- Cu3Zn2Pd intermetallic (P-3m1, no. 164): PBEsol Drude plasma energy (along c) 6.852 eV, resistivity times mean free path, ρλ (mean over directions) 7.792 10⁻¹⁶ Ω m², resistivity times mean free path, ρλ (in the basal plane) 7.195 10⁻¹⁶ Ω m², resistivity times mean free path, ρλ (along c) 9.344 10⁻¹⁶ Ω m², Poisson's ratio (Hill average) 0.398, longitudinal speed of sound in a polycrystal 4.545 km/s
- rock-salt LiCl (Fm-3m): PW91 computed band gap 6.22 eV; vs experiment: band gap 9.5 eV (NaCl structure, approximate value)
- ordered W0.5Mo0.5N (Pmm2, no. 25), Cr substitutional on Mo (CrMo), 1-in-8 replacement: PBEsol lattice constant a 2.840 Å, lattice constant b 2.838 Å, lattice constant c 4.932 Å, mean distance from the doped site to its 6 nearest neighbours 2.172 Å, change in volume per atom -0.831 %
- FeGe2TaO6 (Fm-3m): PBE (remark: doubtful) density of states within about 0.4 eV of the Fermi level 0.296 states/eV per atom, spin polarisation near the Fermi level -94.25 %
- Sn2S3Te (P3m1), neutral S vacancy (site 1 of 3), 24-atom cell, from the pure elements: rev-vdW-DF2 (remark: doubtful: it includes the strain energy of another functional's geometry) defect formation energy 1.72 eV
- ZrCoH3 (zirconium cobalt hydride) (Cmcm, no. 63), (100) slab, t_film = 5.3 Å: PBEsol work function 3.75 eV
- ilmenite potassium metaantimonate: PBE0 computed smallest direct gap 5.585 eV
- ordered NbAs0.25P0.75 (C2, no. 5): AM05 density of states within about 0.4 eV of the Fermi level 0.269 states/eV per atom
- LaYO3 (lanthanum yttrium oxide) (P3m1, no. 156), (11-20) slab, t_film = 5.7 Å: PBE (remark: doubtful: it includes the strain energy of another functional's geometry) surface energy 1.11 J/m2
- Bi2Sb2SeTe5 (C2/m): PBE+D3(BJ) volume 31.6 Å³/atom
- BN (boron nitride) (P-6m2, no. 187), atomically thin sheet, 2-layer: LDA computed smallest direct gap 4.408 eV; vs experiment: BN (hexagonal layered, P63/mmc): smallest direct gap 6.36 eV (film, 300 K, photocurrent excitation spectroscopy)
- InSn (P4/mmm), (110) surface, 11.7 Å film: r2SCAN density of states within about 0.2 eV of the Fermi level 0.461 states/eV per atom
- W2Mo5 intermetallic (C2/m, no. 12), Cr substitutional on Mo (CrMo) (site 3 of 3), 1-in-20 replacement: r2SCAN (remark: doubtful: it includes the strain energy of another functional's geometry) substitution energy 0.64 eV
- Nb (Im-3m), (110) surface, 14.0 Å film: PW91 (remark: doubtful: it includes the strain energy of another functional's geometry) surface energy 2.05 J/m2; vs experiment: Nb (Im-3m): mean surface energy 2.1 J/m² (high temperature, near melting point)
- alpha-lead fluoride (010), t_film = 5.8 Å: LAK computed band gap 4.87 eV; vs experiment: bulk PbF2 (cubic, Fm-3m): band gap 5.0 eV
- Heusler LiPd2Ge (Fm-3m), neutral Ge vacancy, 32-atom cell: r²SCAN+D3(BJ) (remark: doubtful: the average over energy may be far from the value at the Fermi level itself, and can even change the other way) density of states within about 0.4 eV of the Fermi level 0.434 states/eV per atom
- RbAlF4 (rubidium tetrafluoroaluminate) (P4/mbm, no. 127): PBEsol computed band gap 7.07 eV
- Ti2GeO6 (C2, no. 5): SevenNet-l3i5 (machine-learned potential) energy of formation -2.55 eV/atom
- In3NPAs (Cm, no. 8): MACE-MPA-0+D3(BJ) (machine-learned potential) lowest optical phonon at the zone centre (negative if imaginary) 58.90 cm⁻¹
- GaAlO3 (gallium aluminum oxide) (R3c, no. 161), (11-20) slab, t_film = 9.8 Å: PBE+D3(BJ) electron affinity 4.91 eV
- α-titanium trichloride, atomically thin sheet, 2-layer: r²SCAN+D3(BJ) electron affinity 5.06 eV
- CsBSe3 (P21/c): PBEsol lattice constant a 7.496 Å, lattice constant b 12.65 Å, lattice constant c 6.156 Å, density 4.502 g/cm³, mean distance to the nearest neighbour 2.356 Å, β of the conventional cell 105.8 °; vs experiment: a = 7.57, b = 12.791, c = 6.171 Å (X-ray diffraction, on the paper's own axes)
- Zr2Ti2NbN5 (zirconium titanium niobium nitride) (C2/m, no. 12), (100) slab, t_film = 13.6 Å: PBE mean distance to the nearest neighbour 2.101 Å, distance between the film's outermost nuclei 12.29 Å, shortest distance between two atoms 1.988 Å
- W2MoSi6 (tungsten molybdenum silicide) (I4/mmm, no. 139), (110) slab, t_film = 9.1 Å: PET-OMat-S (machine-learned potential) surface energy 2.03 J/m2
- SnGeSe2 (Pmc21), sheet, 1 layer: LDA computed band gap 1.02 eV
- SiGe (P1), neutral Ge-on-Si antisite (site 6 of 6), 48-atom cell, Ge-rich: r2SCAN defect formation energy 0.05 eV
- IrPtNiAl3 intermetallic (P4mm, no. 99), neutral Al vacancy defect (VAl) (next to 6 Al, 4 Ir and 4 Ni), 24-atom supercell, referenced to the pure elements: PBE (remark: doubtful: it includes the strain energy of another functional's geometry) defect formation energy 2.26 eV
- β-TaNO, S substitutional on N (SN), doped with 25% sulfur: LDA computed widest gap near the Fermi level 1.502 eV, computed gap between filled and empty levels 0.000 eV; vs experiment: undoped TaNO (P21/c): band gap 2.5 eV
- ordered In0.6Ga0.2Al0.2Sb (11-20) (R3m, no. 160), t_film = 6.8 Å: PET-OMat-S (machine-learned potential) surface energy 0.39 J/m2
- FeNiB (iron nickel boride), (010)-oriented film, ~8 Å thick ({100} of the parent tetragonal lattice): PBEsol density of states within about 0.2 eV of the Fermi level 0.800 states/eV per atom, spin polarisation near the Fermi level -48.92 %, largest spin moment on one atom 2.406 μB
- Fe3NiP2 (iron nickel phosphide) (Pmn21, no. 31), (100) slab, t_film = 7.0 Å: r2SCAN (remark: doubtful) work function 4.69 eV
- ordered Sn0.125Si0.875 (P-4m2, no. 115), P substitutional on Si (PSi) (site 3 of 4), 1-in-28 replacement: PET-OMat-S (machine-learned potential) substitution energy 0.22 eV